{"compound": "YLaBr₃Cl₃", "space_group": "P-6, hexagonal", "system": "1 + 1 superlattice", "method": "DFT-PBEsol", "formation energy [eV/atom]": -2.26}
{"compound": "NiPdTe₂Se₂", "space_group": "P2/m, monoclinic", "system": "1 + 1 superlattice", "method": "PET-OMat-S (machine-learned potential)", "bulk modulus [GPa]": 53}
{"compound": "Zr₂CN", "space_group": "C2/m, monoclinic", "method": "DFT-PBE", "density of states within about 0.4 eV of the Fermi level [states/eV per atom]": 0.258}
{"compound": "B2 KCl", "space_group": "Pm-3m", "method": "PET-OMAD-S (machine-learned potential)", "volume [Å³/atom]": 26.1, "measured": "KCl (Fm-3m): volume = 31.15 Å³/atom (diffraction)"}